Simulation summary

Formula	Symmetry	Case	Theory	Remark	Result	measured
In2Al5P2Sb5	Cm	-	PET-OMat-S (machine-learned potential)	-	mean atomic volume 29 Å³ per atom	-
hcp Al	-	(0001) biaxial strain, ε = -2.4%	SCAN	-	mean atomic volume 16 Å³ per atom	unstrained Al (Fm-3m): volume 16.60 Å³/atom (diffraction)
LaYAl2O6	P-3m1	-	HSE06@PBE	-	computed bandgap 5.2 eV	-
monoclinic Cs$_{2}$Ni$_{2}$Cl$_{3}$I$_{3}$	Cm	-1% axial strain in the [001] direction	PBE	-	mean atomic volume 35 Å³ per atom	-
cubic NbCo$_{2}$Ge	Fm$\bar{3}$m	pressurized to 8 GPa	r2SCAN	-	density of states N(E) averaged over approximately E$_{F}$ ± 0.2 eV 0.400 states/eV per atom; mean magnitude of the group velocity on the Fermi surface 3.911 10⁵ m/s; spin polarization near the Fermi level 54.51 %; highest spin magnetic moment among all atomic sites 1.374 μB	-
rhombohedral MgCdSn$_{2}$O$_{6}$	R3	(0001) biaxial strain, ε = +1%	PBEsol	-	strain along the (0001) plane normal -0.884 %	-
InBP2	P3m1	-	PBEsol	-	wavenumber of the lowest-lying optical phonon at the Brillouin zone centre (negative if imaginary) 71.53 cm⁻¹	-
tetragonal Rb$_{2}$MgCoF$_{6}$	P4/mmm	-	PBE+U	-	highest spin magnetic moment among all atomic sites 2.770 μB	-
cubic Mg$_{4}$Ag$_{3}$Au	Im$\bar{3}$m	(001) biaxial strain, ε = -2.25%	MACE-MPA-0 (machine-learned potential)	-	mean atomic volume 18 Å³ per atom	-
orthorhombic In$_{2}$BAs$_{3}$	Imm2	-	PET-OMat-S (machine-learned potential)	-	mean atomic volume 23 Å³ per atom	-
MnP-type PdSi	Pnma	+0.75% biaxial strain in the (001) plane	PBE	-	mean atomic volume 15 Å³ per atom	unstrained PdSi (Pnma): volume 14.65 Å³/atom (diffraction)
orthorhombic FeNi$_{3}$	Pmmm	-	PET-OMat-S (machine-learned potential)	-	mean atomic volume 11 Å³ per atom	FeNi3 (Pm-3m): volume 11.14 Å³/atom (diffraction)
δ-TiN	-	-	PBE	-	density of states N(E) averaged over approximately E$_{F}$ ± 0.2 eV 0.422 states/eV per atom; mean magnitude of the group velocity on the Fermi surface 7.051 10⁵ m/s; Voigt–Reuss–Hill shear modulus 188.6 GPa; isotropic Young's modulus in the Voigt–Reuss–Hill (VRH) scheme 461.8 GPa; elastic constant C$_{11}$ 578.3 GPa; elastic constant C$_{12}$ 129.8 GPa	shear modulus 210 GPa (polycrystal, 298 K), Young's modulus 440 GPa, C11 625 GPa (cubic), C12 165 GPa (cubic)
wurtzite AlSb	-	-	r2SCAN+D3(BJ)	-	Debye characteristic temperature from elastic data 294.9 K	AlSb (F-43m): Debye temperature 292 K (referred to 0 K)
orthorhombic MnFe$_{2}$Ni$_{5}$	C222	(001) biaxial strain, ε = +2%	LDA	-	net magnetization 1.4 μB per atom	-
rhombohedral ordered Ga$_{0.5}$Al$_{0.5}$N	R3m	(11$\bar{2}$0) biaxial strain, ε = +3%	PET-MAD-S 1.6 (machine-learned potential)	-	mean atomic volume 11 Å³ per atom	-
cubic ordered Ta$_{3}$Ge$_{0.5}$Si$_{0.5}$	Pm$\bar{3}$	-	MACE-MPA-0 (machine-learned potential)	-	polycrystalline longitudinal sound velocity 5.020 km s⁻¹; speed of sound (shear waves, polycrystal) 2.615 km s⁻¹; Debye characteristic temperature from elastic data 342.7 K	-
trigonal Hf$_{3}$Ti$_{3}$Al$_{6}$C$_{10}$	P3m1	pressurized to 10 GPa	PBE	-	computed bandgap 0.0 eV	-
hexagonal ordered W$_{0.8}$Mo$_{0.2}$N	P$\bar{6}$m2	-	PBEsol	-	mean atomic volume 10 Å³ per atom	-
Cs2S3	Cmc21	-	HSE06	-	computed lowest direct band-gap energy E$_{dir}$ 2.468 eV	-
trigonal ordered Cs$_{0.5}$Li$_{1.5}$S	P$\bar{3}$m1	(0001) biaxial strain, ε = -1%	r2SCAN+SOC	-	electron band mass 0.44 m₀	-
trigonal Ga$_{2}$NAs	P3m1	keeping the Ga$_{2}$NP lattice	PBEsol	-	density of states N(E) averaged over approximately E$_{F}$ ± 0.2 eV 0.122 states/eV per atom	-
AgCu3Ni2Sn2	R3m	-	WC	-	computed bandgap 0.0 eV	-
MnP-type NiSi	Pnma	pressurized to 2 GPa	r2SCAN	-	unit-cell parameter a 5.108 Å; cell length b 3.326 Å; unit-cell parameter c 5.540 Å; crystal density 6.124 g/cc; average nearest-neighbor distance 2.258 Å; shortest center-to-vertex distance in the Si coordination polyhedron 2.258 Å	NiSi (B31 (MnP type), Pnma) at ambient pressure: density 5.86 g/cm³; NiSi (orthorhombic Pnma): a = 5.186, b = 3.331 Å (Pnma setting, powder XRD, on the paper's own axes)
hexagonal WP	P6$_{3}$mc	-	PET-MAD-S 1.6 (machine-learned potential)	-	mean atomic volume 16 Å³ per atom	WP (Pnma): volume 14.39 Å³/atom (diffraction)
cubic KBr	Pm$\bar{3}$m	pressurized to 4 GPa	PBEsol	without LO-TO splitting	highest phonon wavenumber at q = 0 (without LO–TO splitting) 134 cm⁻¹	KBr (Fm-3m): highest zone-centre phonon 115 cm⁻¹ (film, far-infrared transmission)
ZrTiO4	Pc	-	PET-OMat-S (machine-learned potential)	-	mean atomic volume 11 Å³ per atom	-
B3V3N8	P-6	-4.5% uniaxial strain along [1-100]	PET-MAD-S 1.6 (machine-learned potential)	-	mean atomic volume 9 Å³ per atom	-
Pb2GeSiO8	I-4	-	SevenNet-l3i5 (machine-learned potential)	-	mean atomic volume 12 Å³ per atom	-
tetragonal AuAlO$_{2}$	P4/mmm	-	PBE+D3(BJ)	-	mean atomic volume 13 Å³ per atom	-
tetragonal ordered Hf$_{0.5}$Zr$_{0.5}$O$_{2}$	P$\bar{4}$m2	(110) biaxial strain, ε = -0.8%	PET-OMAD-S (machine-learned potential)	-	strain energy 1.766 meV atom⁻¹; mean in-plane stress σ$_{∥}$ (positive = tensile) -3.329 GPa	-
Ga2SeS	R3m	at 1.5 GPa	HSE06@PBE	-	computed bandgap 1.7 eV	-